First-principles data

CsI3(001) surface [Pnma], 5.0 Å film by HSE06@PBE -> calculated band gap 3.0 eV [observed: bulk CsI3 (Pnma): band gap = 1.79 eV (single crystal)]
Zr3Si2, film with its surfaces parallel to the (100) planes, about 11 Å thick, with As for the outermost Si by r2SCAN -> density of states within about 0.2 eV of the Fermi level 0.865 states/eV per atom
NiFe [R-3m] by PBEsol -> net magnetic moment 1.5 μB per atom [observed: Fe0.5Ni0.5 (alloy, Fm-3m): saturation moment per atom = 1.69 μB (experimental value quoted from Swartzendruber et al.)]
Zn3Si2GeN6 [P31m], (10-10) surface, 4.7 Å film by LDA -> electron affinity 5.0 eV